Simulation summary

With GGA-PBEsol, we obtain for a neutral Zr-on-Hf antisite in Hf2ZrW3C6 in C2/m (24-atom cell, from the pure elements) a formation energy E_f of 0.09 eV.
With GGA-PBEsol, we obtain for neutral oxygen in an interstitial position (O_i) in tetragonal NbPt in P4/mmm (in the niobium-rich limit, using a cell of 32 atoms) a formation energy E_f of -1.52 eV.
Calculations on orthorhombic Zr2CrN3(010) surface in Immm (9.0 Å thick) with HSE yield a DOS near E_F (about ±0.2 eV) of 0.195 states/eV per atom, a spin polarization near the Fermi level of -35.38 % and a maximum site-projected spin moment of 3.062 μ_B.
With GGA-PBEsol, we obtain for triclinic Pd7Cu4In in P-1 a lowest zone-center optical phonon frequency (negative if imaginary) of 71.61 cm⁻¹.
With r²SCAN, we obtain for a neutral antimony-site vacancy (V_Sb) in trigonal Ba6GaSb2 in P31m (27 atoms per supercell) a DOS near E_F (about ±0.4 eV) of 0.971 states/eV per atom.
With GGA-PBEsol, we obtain for the (010) surface of Pt3Ni4 in Immm (8.9 Å film) a total magnetic moment per atom of 0.59 Bohr magnetons per atom.
Calculations on rhombohedral IrCo2Pt in R-3m with GGA-PBEsol yield an elastic constant C12 of 182.1 GPa, an elastic constant C13 of 123.3 GPa, an elastic constant C33 of 440.4 GPa, an elastic constant C44 of 112.1 GPa, a maximum site-projected spin moment of 1.702 μ_B and a ν (Hill average) of 0.271.
Calculations on tetragonal Ge4Si in I4_1/amd with B3LYP yield a computed maximum bandgap in the neighbourhood of the Fermi energy of 1.570 eV and a computed occupied-unoccupied gap of 1.570 eV. Experimentally, Ge0.8Si0.2 (diamond, random alloy, Fd-3m) has a band gap of 0.85 eV (300 K).
Calculations on monoclinic NiAu2(001) surface in C2/m (6.7 Å thick) with GGA-PBEsol yield a ⟨d_NN⟩ of 2.550 angstrom, a geometric slab thickness excluding atomic radii of 5.228 angstrom and a shortest interatomic distance d_min of 2.437 angstrom.
With PBEsol+DMFT, we obtain for cubic Ta4Co7RuAl4 in P-43m a computed energy band gap of 0.00 eV.
With r²SCAN, we obtain for CrB-type scandium monosilicide(100) surface (4.0 Å thick) a surface energy σ of 1.90 J m-2.
With LDA+U+SOC, we obtain for CmCdO2 in P4/mmm a total magnetic moment per atom of 1.67 Bohr magnetons per atom.